FeCo4ZnGa2 (space group P4/mmm) by PBEsol => volume 11.2 Å³ per atom
Ba8PbGeP2 (space group P4/mmm), 2 + 2 superlattice by HSEsol => calculated band gap 0.00 eV
Nb2Fe (space group I4/mcm) by PBEsol => density of states within about 0.4 eV of the Fermi level 1.178 states/eV per atom
Ba2PtCuSb2 (space group P-6m2) by PBEsol => formation energy -0.83 eV per atom
Ag2ZnCdInGa (space group Pm), 2 + 2 superlattice by HSEsol (remark: doubtful: the cells may differ in a second way, such as a distortion that only some of them made, so their differences needn't come from the stated change) => density of states within about 0.4 eV of the Fermi level 0.205 states/eV per atom
L12-ordered CoPt₃ by PBEsol+DMFT => largest lasting moment of a d shell in the paramagnet 1.669 μB, largest instantaneous moment of a d shell 1.948 μB, mass enhancement of the quasiparticles 3.317
galena (PbS) (space group Fm3̄m, #225) by LDA => longitudinal speed of sound in a polycrystal 3.750 km/s, transverse speed of sound in a polycrystal 2.103 km/s, elastic Debye temperature 238.8 K [experimental value: longitudinal speed of sound 3460 m/s (NaCl type), transverse speed of sound 1910 m/s, or 1.91 km/s (NaCl type), Debye temperature 227 K (200 K, calorimetric)]
ordered Ir₂Si₀.₅Ge₀.₅ (space group P2₁/c, #14), 2 + 2 superlattice by PBEsol => volume 13.7 Å³ per atom
alpha-NbPd₃ by PBEsol => volume 15.0 Å³ per atom [experimental value: volume 15.01 Å³/atom (diffraction)]
ScNbN₂ (space group R3m, #160) by HSEsol+SOC => calculated band gap 0.54 eV
Ag₂Cd₂InGa (space group Pm, #6) by LDA => density of states within about 0.4 eV of the Fermi level 0.314 states/eV per atom
ordered Mo₀.₅W₀.₅N₂ (space group P6̄m2, #187), 1 + 1 superlattice by SCAN => hole mass (harmonic mean over directions) 0.412 m_e
Hg₃ZnSeSTe₂ (space group P3m1, #156), 1 + 1 superlattice by PBEsol => calculated band gap 0.00 eV
MnSeTe, ultrathin sheet, two layers, turned 180°, Se over Se by PBEsol => density of states within about 0.2 eV of the Fermi level 0.485 states/eV per atom, spin polarisation near the Fermi level 14.23 %, largest spin moment on one atom 3.095 μB
Ba3Sr3Sn2O2 (space group R-3m), 1 + 1 superlattice by PBEsol => volume 28.9 Å³ per atom
NbS₂ (space group P6₃mc, #186) by r²SCAN => density of states within about 0.4 eV of the Fermi level 0.519 states/eV per atom
ZnIn₂GeAs₄ (space group I4̄2m, #121) by LDA => calculated band gap 0.00 eV
ordered AlSb₀.₅As₀.₅ (space group Cmmm, #65), 1 + 1 superlattice by r2SCAN+D4 => hole mass (harmonic mean over directions) 0.362 m_e, median energy of the optical transitions 4.376 eV
NpGa₂ (space group P6/mmm, #191) by HSE06 => calculated band gap 0.00 eV
MgCdTe2 (space group P4/mmm) by SCAN => formation energy -0.60 eV per atom
NbIrSi (space group F-43m) by MS-B86bl => volume 17.2 Å³ per atom [experimental value: NbIrSi (Pnma): volume 14.76 Å³/atom (diffraction)]
Na₂TiCrSe₄ (space group P2/m, #10) by HSE06 => net magnetic moment 0.50 μB per atom
LiPdCu₆ (space group P4/nmm, #129), 2 + 2 superlattice by MACE-MPA-0 (machine-learned potential) => shear modulus (Hill average) 45.27 GPa, Young's modulus (Hill average) 119.7 GPa, Poisson's ratio (Hill average) 0.322, longitudinal speed of sound in a polycrystal 4.595 km/s, transverse speed of sound in a polycrystal 2.355 km/s, elastic Debye temperature 337.7 K
ZrNb₂Mn (space group P4/mmm, #123) by PBEsol+DMFT => largest lasting moment of a d shell in the paramagnet 0.254 μB, largest instantaneous moment of a d shell 1.879 μB, mass enhancement of the quasiparticles 1.157